Simulation summary

| crystal | space group | method | modulus of rigidity [GPa] | Young modulus [GPa] | observed |
|---|---|---|---|---|---|
| Cl₃LiMn | R3̄ | r2SCAN+U+rVV10 | 17 | 43 | - |
| ZrNbSi | I4/mmm | DFT-r2SCAN | 66 | 173 | - |
| PSc₄Se₃ | Cmmm | DFT-PBEsol | 53 | 134 | - |
| InLaS₃ | Pnma | r2SCAN+rVV10 | 42 | 108 | - |
| Ta₅V | Cmmm | DFT-PBEsol | 60 | 165 | - |
| Na3AlF6 | P21/c | DFT-r2SCAN | 32 | 82 | shear modulus = 27 GPa (polycrystal, 99.5% dense, resonance frequency and static compression), Young's modulus = 68 GPa (polycrystal, 99.5% dense, resonance frequency and static compression) |
| Au₄InSb₃ | Cmmm | r2SCAN+rVV10 | 21 | 59 | - |
| Ga₄SSe₃ | P2₁/m | r2SCAN+rVV10 | 20 | 50 | - |
| AlPSeZn | Pmm2 | DFT-r2SCAN | 39 | 100 | - |
| CaY3Pt2 | Pmc21 | r2SCAN+rVV10 | 22 | 60 | - |
| Ag₂Au₄Ca | I4/mmm | DFT-r2SCAN | 25 | 69 | - |
| BFe₂Ni | I4̄ | DFT-r2SCAN | 96 | 251 | - |
| BNiRh | C2/m | DFT-r2SCAN | 71 | 195 | - |
| Co₅Fe | P3̄m1 | DFT-r2SCAN | 109 | 278 | - |
| C₄Hf₃Ta | R3̄m | DFT-r2SCAN | 212 | 504 | - |
| La8Sn5Te | I-4 | DFT-r2SCAN | 26 | 66 | - |
| Ba₃PtSb₂ | Pnma | DFT-r2SCAN | 18 | 46 | - |
| MgMn2Si2 | I4/mmm | DFT-r2SCAN | 50 | 130 | - |
| Pt₆TiZr | P6₃/mmc | DFT-r2SCAN | 112 | 293 | - |
| HfN₂Ti₃ | Amm2 | DFT-r2SCAN | 112 | 285 | - |
| tokyoite (Ba₂HMnO₉V₂) | - | r2SCAN+U | 38 | 98 | - |
| pyrochlore Hf₂Ho₂O₇ | - | DFT-r2SCAN | 105 | 266 | - |
| Mo₃NPt₂ | P4₁32 | DFT-r2SCAN | 141 | 369 | - |
| Al₃LaYZn | R3m | DFT-r2SCAN | 45 | 113 | - |
| Ag₂CdGeTe₄ | I4̄2m | DFT-r2SCAN | 14 | 38 | - |
| Co₂Pd | Pnma | DFT-r2SCAN | 86 | 225 | - |
| CaNi₄P₂ | P4₂/mnm | DFT-r2SCAN | 81 | 209 | - |
| As₂CaHfO₈ | C2/m | r2SCAN+rVV10 | 42 | 104 | - |
| MgPd2Sn2 | Pmmn | DFT-r2SCAN | 37 | 98 | - |
| black dioptase (CuSiO3) | R-3 | r2SCAN+U | 35 | 93 | - |
| Ge₃Y | Cmcm | DFT-PBEsol | 57 | 139 | - |
| CuZn2TeO6 | Ibca | r2SCAN+U | 64 | 169 | - |